Computed values

Task: estimate the PET-OMAD-S (machine-learned potential) result for HfTiS4 (No. 74).
Answer: volume 20.3 Å³/atom

Q: What does r²SCAN+SOC give for ZnCd3Zr4Bi4 (No. 107)?
A: The volume is 24.7 Å³/atom.

Task: estimate the LDA result for Lu2Si2O7 (Fd-3m).
Answer: volume 9.6 Å³/atom
In the lab, Lu2Si2O7 (C2/m) shows a volume of 12.51 Å³/atom (293 K, diffraction).

Task: estimate the PET-MAD-S 1.6+D3(BJ) (machine-learned potential) result for Mg2Ga2Se5 (No. 164).
Answer: volume 23.1 Å³/atom

Task: estimate the PBEsol result for Ca5Ga (No. 123).
Answer: volume 34.6 Å³/atom

Task: estimate the HSE06 result for Ba2ZnF6 (No. 164).
Answer: volume 14.7 Å³/atom

Q: What does SevenNet-l3i5 (machine-learned potential) give for Cs2MgPbSeS3 (No. 8)?
A: The volume is 33.6 Å³/atom.

Task: estimate the PBEsol result for AcKSe2 (No. 166).
Answer: volume 33.5 Å³/atom

Q: What does PBEsol give for Ti3Ru2Ir (P4/mmm)?
A: The volume is 14.3 Å³/atom.

Task: estimate the rev-vdW-DF2 result for HfSi2C3 (P3m1).
Answer: volume 12.1 Å³/atom

Q: What does HSE06 give for Mg6NiPtPd4 (No. 139) (-0.8% uniaxial strain along [001])?
A: The volume is 15.4 Å³/atom.

Task: estimate the PET-OMat-S (machine-learned potential) result for TiCuZnGa (Pmmm).
Answer: volume 14.5 Å³/atom

Task: estimate the r2SCAN result for MgCdZnTe3 (Cm).
Answer: volume 32.4 Å³/atom

Q: What does LDA give for ZnGa2SeSTe2 (No. 1) (-3% biaxial strain in the (100) plane)?
A: The volume is 24.3 Å³/atom.

Q: What does r2SCAN give for HfSi3C4 (P-4m2)?
A: The volume is 11.6 Å³/atom.

Q: What does HSE06 give for MgZn3O2S2 (No. 5)?
A: The volume is 15.7 Å³/atom.

Task: estimate the PET-OMat-S (machine-learned potential) result for YAsV2O8 (No. 119).
Answer: volume 13.1 Å³/atom

Q: What does PET-MAD-S 1.6 (machine-learned potential) give for MgZn3O4 (No. 65) (-2.4% uniaxial strain along [100])?
A: The volume is 9.5 Å³/atom.

Task: estimate the rMS-RPBEl result for Ta4ZrVN6 (No. 174).
Answer: volume 11.3 Å³/atom

Task: estimate the LDA result for delta-titanium(III) nitride.
Answer: volume 9.1 Å³/atom
Experiment gives it a volume of 9.49 Å³/atom (diffraction).

Task: estimate the r²SCAN+D4 result for BeZn3Se4 (No. 215).
Answer: volume 21.0 Å³/atom

Q: What does MACE-MPA-0 (machine-learned potential) give for Nb2TiNi (P4mm)?
A: The volume is 16.0 Å³/atom.

Q: What does rev-vdW-DF2 give for InPd (No. 194)?
A: The volume is 20.8 Å³/atom.

Q: What does r2SCAN give for LiZn2AlO4 (No. 121)?
A: The volume is 10.9 Å³/atom.